orthorhombic Mn3Fe2B2 (Amm2, #38)
functional: PBE
largest atom-resolved magnetic moment: 2.34 Bohr magnetons
magnetization: 1.51 T
magnitude of the spin polarization at the Fermi level: 46 %
energetic preference for ferromagnetism over the lowest-lying alternative ordering: 18 meV per magnetic atom

rhombohedral Tl3SeF (R-3, #148)
functional: vdW-DF-cx
total magnetic moment per atom: 0.00 μ_B/atom

triplite (manganese(II) phosphate fluoride)
functional: r2SCAN+rVV10
density: 3.95 g/cm³
energy relative to competing phases: -41 meV atom⁻¹
E_coh per atom: 5.34 eV atom⁻¹

CuCrBr5 (C2/m)
functional: r2SCAN+rVV10
enthalpy of formation: -0.77 eV atom⁻¹

KMnZnAs2 (I-4m2)
functional: r2SCAN
total magnetic moment per atom: 0.80 μ_B/atom

HfTaCo4Al2 (R-3m)
functional: r2SCAN
density: 10.17 g/cm³
energy relative to competing phases: 5 meV atom⁻¹
E_coh per atom: 5.57 eV atom⁻¹
DOS at the Fermi level: 0.34 per eV per atom

V2O5 (Fdd2)
functional: r2SCAN
calculated band gap: 3.06 eV
experimental value: V2O5 (Pmmn): band gap 2.1 eV

rhombohedral Mn3Rh4As (R-3m, #166)
functional: r2SCAN+rVV10
largest atom-resolved magnetic moment: 3.98 Bohr magnetons
magnetization: 1.48 T
magnitude of the spin polarization at the Fermi level: 91 %
energetic preference for ferromagnetism over the lowest-lying alternative ordering: 25.2 meV per magnetic atom

KMg2NiH8 (P-3m1)
functional: PBE
density: 1.89 g/cm³
energy relative to competing phases: 71 meV atom⁻¹
E_coh per atom: 2.36 eV atom⁻¹
DOS at the Fermi level: 0.18 per eV per atom

KAgO2 (Cmcm)
functional: r2SCAN
enthalpy of formation: -0.76 eV atom⁻¹

tetragonal Li6SbAs (I4_1/amd, #141)
functional: r2SCAN
calculated lowest direct bandgap: 1.38 eV
calculated band gap with SOC: 1.14 eV

tetragonal titanium(III) oxyfluoride (TiOF) (I4_1md, #109)
functional: HSE06
Heyd–Scuseria–Ernzerhof (HSE06) energy gap Eg: 1.97 eV

K3Na(SO4)2 (P-3m1)
functional: r2SCAN
volume per atom: 14.4 Å^3/atom
experimental value: volume 14.59 Å³/atom (diffraction)

ThV2O6 (C2/m)
functional: r2SCAN
energy relative to competing phases: 39 meV atom⁻¹

triclinic MoO3·2H2O (P1, #1)
functional: r2SCAN+U+rVV10
enthalpy of formation: -1.39 eV atom⁻¹
experimental value: H2MoO4(H2O) (P21/c): formation enthalpy -1360 kJ/mol (298.15 K, yellow form)

monoclinic Rb2Co3As2O9 (C2, #5)
functional: r2SCAN
density: 4.62 g/cm³
E_coh per atom: 4.34 eV atom⁻¹